Simulation summary

Task: estimate the DFT (PBEsol) result for wurtzite GaSb (remark: doubtful: the gap is so narrow that the bands may be crossed or inverted).
Answer: calculated min. direct gap 0.049 eV
When GaSb (P63mc) is measured, the band gap is 0.84 eV (nanostructure, monochromated valence EELS onset).